Q: What does DFT-HSE06 give for MnCoGe (space group Pnma, no. 62)?
A: The density of states N(E) averaged over approximately E$_{F}$ ± 0.4 eV is 0.305 states/eV per atom, the near-E$_{F}$ spin polarization is 2.49 % and the largest atomic spin magnetic moment is 3.861 μB.
When it is measured, the ordered moment is 3.54 μB (for Mn, 1.2 K, neutron powder diffraction).

Task: estimate the SOGGA result for Co$_{7}$Ge (space group Pmm2, no. 25).
Answer: density of states N(E) averaged over approximately E$_{F}$ ± 0.4 eV 1.136 states/eV per atom, near-E$_{F}$ spin polarization -57.63 % and largest atomic spin magnetic moment 1.660 μB

Task: estimate the optB88-vdW result for a neutral Pd-on-Ag antisite (site 1 of 3) in Pd2Ag5 (space group C2/m) (28-atom cell).
Answer: density of states N(E) averaged over approximately E$_{F}$ ± 0.4 eV 0.289 states/eV per atom

Task: estimate the HSE12s result for the point defect $\mathrm{Ga_{B}}$ (site 1 of 3) in NbVMo$_{2}$B$_{4}$ (space group Amm2, no. 38) (substitution level 1/12).
Answer: density of states N(E) averaged over approximately E$_{F}$ ± 0.4 eV 0.341 states/eV per atom

Q: What does DFT-HSE06 give for CoAuCuSn3 (space group P-3m1)?
A: The density of states N(E) averaged over approximately E$_{F}$ ± 0.4 eV is 0.362 states/eV per atom.

Q: What does DFT-PBEsol give for the neutral point defect $\mathrm{Se_{i}}$ in NaTi$_{5}$Se$_{8}$ (space group C2/m, no. 12) (28 atoms/cell)?
A: The density of states N(E) averaged over approximately E$_{F}$ ± 0.4 eV is 0.614 states/eV per atom.

Q: What does r²SCAN+SOC give for the neutral point defect $\mathrm{v_{Ru}}$ (next to 2 Nb, 2 Ta and 4 Ti) in Ti$_{3}$Ta$_{2}$NbRu$_{6}$ (space group I4/mmm, no. 139) (24 atoms/cell)?
A: The density of states N(E) averaged over approximately E$_{F}$ ± 0.4 eV is 0.665 states/eV per atom.

Q: What does TM give for NbW$_{2}$MoS$_{8}$ (space group Imm2, no. 44)?
A: The density of states N(E) averaged over approximately E$_{F}$ ± 0.4 eV is 0.286 states/eV per atom.

Task: estimate the DFT-HSE06 result for the point defect $\mathrm{Ag_{Au}}$ in CaMg$_{2}$Au$_{2}$ (space group P2/m, no. 10) (substitution level 1/12).
Answer: density of states N(E) averaged over approximately E$_{F}$ ± 0.4 eV 0.393 states/eV per atom

Q: What does r²SCAN+rVV10 give for the neutral point defect $\mathrm{v_{O}}$ (site 3 of 3) in La$_{6}$CO$_{5}$ (space group C2/m, no. 12) (36 atoms/cell)?
A: The density of states N(E) averaged over approximately E$_{F}$ ± 0.4 eV is 0.432 states/eV per atom.

Task: estimate the OFR2 result for bcc indium.
Answer: density of states N(E) averaged over approximately E$_{F}$ ± 0.4 eV 0.497 states/eV per atom

Task: estimate the DFT-r2SCAN result for Mg$_{2}$BiO$_{4}$ (space group I4$_{1}$/amd, no. 141).
Answer: density of states N(E) averaged over approximately E$_{F}$ ± 0.4 eV 0.279 states/eV per atom

Task: estimate the DFT-PBEsol result for the point defect $\mathrm{Mg_{Sc}}$ in Sc$_{2}$IrCo (space group P4/mmm, no. 123) (substitution level 1/16).
Answer: density of states N(E) averaged over approximately E$_{F}$ ± 0.4 eV 0.409 states/eV per atom, net magnetic moment of the simulation cell (spin only) 0.000 μB and largest atomic spin magnetic moment 0.000 μB

Task: estimate the DFT (LDA) result for Ir$_{7}$In (space group Fm$\bar{3}$m, no. 225).
Answer: density of states N(E) averaged over approximately E$_{F}$ ± 0.4 eV 0.813 states/eV per atom

Task: estimate the r²SCAN+D3(BJ)-ATM result for BaLaAl$_{2}$O$_{6}$ (space group Fm$\bar{3}$m, no. 225).
Answer: density of states N(E) averaged over approximately E$_{F}$ ± 0.4 eV 0.623 states/eV per atom

Task: estimate the TM result for the point defect $\mathrm{Ca_{Sn}}$ in Ti$_{3}$Sn (space group Pm$\bar{3}$m, no. 221) (substitution level 1/8).
Answer: density of states N(E) averaged over approximately E$_{F}$ ± 0.4 eV 1.397 states/eV per atom

Q: What does DFT-HSE06 give for the point defect $\mathrm{Mn_{Mg}}$ (site 2 of 3) in Mg$_{5}$Sb (space group Cmmm, no. 65) (substitution level 1/30)?
A: The density of states N(E) averaged over approximately E$_{F}$ ± 0.4 eV is 0.348 states/eV per atom, the near-E$_{F}$ spin polarization is -0.75 %, the net magnetic moment of the simulation cell (spin only) is 4.176 μB and the largest atomic spin magnetic moment is 4.527 μB.

Q: What does OFR2 give for a neutral In vacancy in Zr3InC (space group Pm-3m) (40-atom cell)?
A: The density of states N(E) averaged over approximately E$_{F}$ ± 0.4 eV is 0.608 states/eV per atom.

Q: What does r²SCAN+D3(BJ) give for Ti$_{3}$Ir$_{2}$Ge$_{3}$ (space group P$\bar{6}$2m, no. 189)?
A: The density of states N(E) averaged over approximately E$_{F}$ ± 0.4 eV is 0.570 states/eV per atom.

Q: What does SG4 give for Zr$_{5}$Te$_{6}$ (space group P$\bar{3}$m1, no. 164)?
A: The density of states N(E) averaged over approximately E$_{F}$ ± 0.4 eV is 0.615 states/eV per atom.

Q: What does r²SCAN+rVV10 give for NbPt$_{2}$S$_{3}$Te$_{3}$ (space group Cm, no. 8)?
A: The density of states N(E) averaged over approximately E$_{F}$ ± 0.4 eV is 0.498 states/eV per atom.

Task: estimate the DFT-r2SCAN result for the neutral point defect $\mathrm{v_{Y}}$ in Mg$_{2}$YPd$_{4}$Sn (space group R$\bar{3}$m, no. 166) (32 atoms/cell).
Answer: density of states N(E) averaged over approximately E$_{F}$ ± 0.4 eV 0.358 states/eV per atom

Q: What does DFT-r2SCAN give for the point defect $\mathrm{Sr_{Lu}}$ in LuIr$_{3}$B$_{2}$ (space group P6/mmm, no. 191) (substitution level 1/6)?
A: The density of states N(E) averaged over approximately E$_{F}$ ± 0.4 eV is 0.308 states/eV per atom.

Task: estimate the SOGGA11 result for the point defect $\mathrm{P_{Cu}}$ in orthorhombic copper germanium selenide (substitution level 1/10).
Answer: density of states N(E) averaged over approximately E$_{F}$ ± 0.4 eV 0.180 states/eV per atom

Q: What does DFT-PBEsol give for the point defect $\mathrm{Ru_{Al}}$ in nickel aluminum oxide (space group I4$_{1}$/amd, no. 141) (substitution level 1/8)?
A: The density of states N(E) averaged over approximately E$_{F}$ ± 0.4 eV is 0.465 states/eV per atom, the near-E$_{F}$ spin polarization is -83.88 %, the net magnetic moment of the simulation cell (spin only) is 9 μB and the largest atomic spin magnetic moment is 1.523 μB.

Task: estimate the DFT-r2SCAN result for inverse perovskite Ca3TlN.
Answer: density of states N(E) averaged over approximately E$_{F}$ ± 0.4 eV 0.637 states/eV per atom

Task: estimate the DFT-HSE06 result for the point defect $\mathrm{Ga_{Al}}$ (next to 4 Al and 8 Pt) in Pt$_{4}$CuAl$_{3}$ (space group C2/m, no. 12) (substitution level 1/12).
Answer: density of states N(E) averaged over approximately E$_{F}$ ± 0.4 eV 0.178 states/eV per atom

Q: What does DFT-r2SCAN give for the point defect $\mathrm{Zn_{Nb}}$ (12-fold site) in Nb$_{3}$B$_{2}$ (space group P4/mbm, no. 127) (substitution level 1/18)?
A: The density of states N(E) averaged over approximately E$_{F}$ ± 0.4 eV is 0.315 states/eV per atom.

Q: What does DFT-r2SCAN give for vanadium aluminum carbide MAX phase?
A: The density of states N(E) averaged over approximately E$_{F}$ ± 0.4 eV is 0.538 states/eV per atom.

Task: estimate the r²SCAN+SOC result for Pd$_{8}$Si$_{2}$P (space group P$\bar{1}$, no. 2).
Answer: density of states N(E) averaged over approximately E$_{F}$ ± 0.4 eV 0.311 states/eV per atom

Task: estimate the DFT-HSE06 result for the point defect $\mathrm{Cd_{Ga}}$ (8-fold site) in Sr$_{2}$Pt$_{4}$PdGa$_{3}$ (space group P$\bar{4}$m2, no. 115) (substitution level 1/12).
Answer: density of states N(E) averaged over approximately E$_{F}$ ± 0.4 eV 0.325 states/eV per atom

Q: What does r²SCAN+SOC give for HfTi$_{6}$Sn$_{4}$ (space group R$\bar{3}$m, no. 166)?
A: The density of states N(E) averaged over approximately E$_{F}$ ± 0.4 eV is 0.962 states/eV per atom.